compound; space group; lab value; method; mean atomic volume [Å³/atom]
KGeSiH; P3m1; -; r2SCAN; 20.8
Ra3Ga3NbSi2O14; C2; -; r2SCAN; 14.7
YNi; Cmcm; YNi (Pnma): volume = 20.34 Å³/atom (diffraction); PBE; 20.3
LuCo₄B₄; P4₂/nmc; -; r2SCAN; 9.4
Mg₂TiNiH₆; P4/mmm; -; r²SCAN+rVV10; 8.0
PbCu2O2; C2/c; volume = 15.08 Å³/atom (diffraction); r2SCAN; 15.0
Ba₆HfTi₅O₁₈; Amm2; -; r²SCAN+rVV10; 13.2
lead tungstate (PbWO₄); I4₁/amd; PbWO4 (I41/a): volume = 15.04 Å³/atom (290 K, diffraction); r2SCAN; 17.3
CaTc2P2; I4/mmm; -; PBEsol; 16.1
Li₂TlLuO₄; P2₁/m; -; r2SCAN; 12.0
KBa₂Si₂Cl; Cmmm; -; PBEsol; 32.0
Sc₂TiIr₅B₂; P4/mbm; -; r2SCAN; 13.6